DFT (LDA) gives zinc oxide (F-43m, No. 216) (under uniaxial strain of +2.4% in the [110] direction) an electron effective mass of 0.12 electron masses. In the lab, unstrained ZnO (phase not stated) shows an electron mass of 0.24 m_e (single crystal, bare mass, magnetic field perpendicular to c, cyclotron resonance).
GW (G0W0 from PBEsol) predicts that ordered K0.25Na0.75H (Pm-3m, No. 221) has a calculated band gap of 5.14 eV.
DFT-PBE gives Li2PdO2 (Immm, No. 71) (under uniaxial strain of -0.75% in the [010] direction) a calculated smallest direct gap of 1.598 eV.
HSE06@PBE gives ordered Ge0.5Si0.5C (P-4m2, No. 115) (under uniaxial strain of +1% in the [001] direction) a calculated band gap of 2.30 eV.
DFT-PBE predicts that B1 lithium chloride (remark: without LO-TO splitting) has a highest zone-center phonon of 169 cm⁻¹. In experiments on LiCl (Fm-3m), the highest zone-centre phonon is 201 cm⁻¹ (film, far-infrared transmission).
DFT (LDA) predicts that tetragonal rutile tin dioxide (biaxially strained by -1.5% in the (001) plane) has an energy relative to the unstrained cell of 5.385 meV/atom and a mean in-plane stress, positive in tension of -5.009 GPa.
WC gives NaLi5S3 (Imm2) (remark: doubtful: it includes the strain energy of another functional's geometry) an energy of mixing from Li2S and Na2S in the Fm-3m structure of 35.19 meV/atom.
PBEsol on HSE06 bands with spin–orbit coupling predicts that zinc-blende cadmium selenide (F-43m, No. 216) has an electron mobility at 300 K (mean over directions) of 750.2 cm²/(V s) and a hole mobility at 300 K (mean over directions) of 50.62 cm²/(V s). Experimentally, CdSe (F-43m) has an electron mobility of 500 cm²/(V s) (β, single crystal, 300 K, largest measured, nearly pure) and a hole mobility of 10 cm²/(V s) (zincblende, intrinsic).
DFT-PBEsol gives γ-molybdenum monocarbide (P-6m2, No. 187) (under uniaxial strain of +1.5% in the [11-20] direction, other dimensions fixed) a mean distance to the nearest neighbour of 2.185 Å, a shortest distance from C to its first shell of neighbours of 2.185 Å and a longest distance from C to its first shell of neighbours of 2.193 Å.
DFT-PBEsol predicts that rock-salt BaO (Fm-3m) has a volume of 20.7 Å³ per atom.
DFT-PBEsol predicts that B2 IrAl (Pm-3m, No. 221) (biaxially strained by -1.5% in the (001) plane) (remark: without LO-TO splitting) has a highest zone-center phonon of 302 cm⁻¹.
DFT-PBEsol predicts that NbCo2Cu (P4/mmm, No. 123) (fixed NbCo2Al cell) has a density of states within about 0.2 eV of the Fermi level of 1.409 states/eV per atom, a mean Fermi velocity of 2.682 10⁵ m/s, a Drude plasma energy (mean over directions) of 5.537 eV, a Drude plasma energy (in the basal plane) of 5.637 eV, a Drude plasma energy (along c) of 5.333 eV and a resistivity times mean free path, ρλ (mean over directions) of 5.640 10⁻¹⁶ Ω m².
DFT-r2SCAN gives cubic tantalum carbide a phonon-limited resistivity at 300 K of 19.9 μΩ cm. When TaC (Fm-3m) is measured, the resistivity is 30 μΩ cm (NaCl type).
EAM (force field) gives AlCoCu2 (P4mm, No. 99) (remark: doubtful: it relaxed to a cell whose proportions differ from the given one's by over 8%) an elastic constant C44 of 74.09 GPa and a Poisson's ratio (Hill average) of 0.365.
r2SCAN+D3(BJ) gives 2H-SnS2 (P-3m1) (+1% biaxial strain in the (0001) plane) (remark: doubtful) a hole mass (harmonic mean over directions) of 0.580 m_e.
DFT-r2SCAN gives VTiNbN3 (I4mm, No. 107) a resistivity times mean free path, ρλ (along c) of 84.69 10⁻¹⁶ Ω m².
DFT-PBEsol gives ordered Mg0.5Zn0.5Se (R-3m, No. 166) (biaxially strained by +2% in the (0001) plane) an energy relative to the unstrained cell of 6.461 meV/atom and a mean in-plane stress, positive in tension of 2.789 GPa.
DFT-PBEsol predicts that wurtzite cadmium sulfide (at p = 6 GPa) has a calculated smallest direct gap of 1.258 eV. When CdS (hexagonal, P63mc) at ambient pressure is measured, the band gap is 2.42 eV.
DFT-PBEsol gives VTiC (R3m, No. 160) (fixed ZrTiC cell) a density of states within about 0.2 eV of the Fermi level of 1.091 states/eV per atom, a mean Fermi velocity of 2.285 10⁵ m/s, a Drude plasma energy (mean over directions) of 3.741 eV, a Drude plasma energy (in the basal plane) of 3.751 eV, a Drude plasma energy (along c) of 3.720 eV and a resistivity times mean free path, ρλ (mean over directions) of 9.415 10⁻¹⁶ Ω m².
DFT-PBEsol gives ZrTaGe2 (R-3m) a bulk modulus of 141 GPa.
DFT-r2SCAN predicts that epsilon-zirconium dihydride (under uniaxial strain of -3.6% in the [100] direction) has a density of states within about 0.2 eV of the Fermi level of 0.268 states/eV per atom, a mean Fermi velocity of 3.725 10⁵ m/s, a Drude plasma energy (mean over directions) of 3.510 eV, a resistivity times mean free path, ρλ (mean over directions) of 17.77 10⁻¹⁶ Ω m², an energy relative to the unstrained cell of 4.944 meV/atom and a uniaxial stress, positive in tension of -3.308 GPa.
SCAN predicts that rock-salt lanthanum monosulfide (Fm-3m, No. 225) has a volume of 25.3 Å³ per atom. In experiments on it, the volume is 24.24 Å³/atom (diffraction).
rev-vdW-DF2 gives rock-salt yttrium monosulfide (Fm-3m, No. 225) (biaxially strained by +0.8% in the (001) plane) a density of states within about 0.2 eV of the Fermi level of 0.454 states/eV per atom, a mean Fermi velocity of 8.727 10⁵ m/s, an energy relative to the unstrained cell of 2.256 meV/atom and a mean in-plane stress, positive in tension of 2.053 GPa.
PET-OMAD-S (machine-learned potential) predicts that ordered InSb0.25As0.75 (P-43m, No. 215) has a formation energy of -0.15 eV per atom.